First-principles data

Crystal & Space group & Method & V/N [Å³/atom] & observed \\
\hline
SiO2 & P21 & Vashishta (force field) & 14.4 & SiO2 (P3121): volume = 12.56 Å³/atom (diffraction) \\
TiVSi$_4$ & F222 & AM05 & 13.0 & - \\